First-principles data

Compound, Space group, System, experimental value, Functional, Theoretical smallest direct gap [eV]
HfGe2SiO8, "P3, trigonal", -1.2% biaxial strain in the (0001) plane, -, HSE06@PBE, 5.505
Ca3PBi, "P-6m2, hexagonal", -, -, HSE06@PBE, 0.625
LaSi2NbO8, "I-4m2, tetragonal", on the lattice of YSi2NbO8, -, HSEsol, 3.977
hexagonal LaCl3, "P63/m, hexagonal", -, "optical gap = 6.53 eV (10 K, luminescence excitation spectrum)", PBE0, 6.486
CoCl3, "P3212, trigonal", -, -, PBE0, 3.955
KScTi2O6, "P4/mmm, tetragonal", -, -, DFT-HSE06, 3.344
ordered KTa0.5Nb0.5O3, "Pmm2, orthorhombic", -, -, DFT-PBE, 2.119
Ga3P2N, Cmc21, -, -, HSE06@PBE, 2.660
cubic SrTiO3, "Pm-3m, cubic", started as Pm-3m, smallest direct gap = 3.75 eV (cubic perovskite), DFT-HSE06, 3.673
BAs, -, two-dimensional (2D) nanosheet, -, DFT-HSE06, 1.174
ordered Hf0.25Zr0.5Ti0.25O2, "P2, monoclinic", +0.75% shear strain between [010] and [001], -, DFT-PBE, 3.006
stannite-type Cu2ZnSnSe4, -, +4.5% biaxial strain in the (001) plane, unstrained Cu2ZnSnSe4 (I-4): band gap = 1.0 eV (direct), DFT-HSE06, 0.180
GaAl2PAs2, "P3m1, trigonal", +0.75% biaxial strain in the (0001) plane, -, HSE06@PBE, 1.732
ordered Ge0.5Si0.5O2, "C2, monoclinic", at 6 GPa, -, DFT-PBE, 4.297
CsTlCl3, "Fm-3m, cubic", -1% biaxial strain in the (001) plane, -, rev-vdW-DF2, 1.492
calcite-type GaBO3, "R-3c, rhombohedral", -1.5% biaxial strain in the (0001) plane, -, PBE0@PBE, 6.580
ordered Cd0.5Zn0.5Te, "R3m, rhombohedral", -, -, GLLB-SC, 1.315
LaGaB2O6, "R3, rhombohedral", -, -, DFT-PBE, 3.664
NaH2N, I-4, -, -, DFT-HSE06, 3.494
SnPbSSe, -, "two-dimensional (2D) nanosheet, +1.5% biaxial strain in its plane", -, HSE06@PBE, 1.220
GeSnO2, P4mm, -, -, PBE0@PBE, 3.269
chalcopyrite LiInSe2, -, -, "LiInSe2 (orthorhombic, Pna21): band gap = 2.86 eV (direct)", HSE06@PBE, 2.334
Pb3HfZr2O9, Cmmm, -, -, PBE0, 4.219
rhombohedral MoS2, -, at 0.5 GPa, -, GW (G₀W₀@PBE), 2.310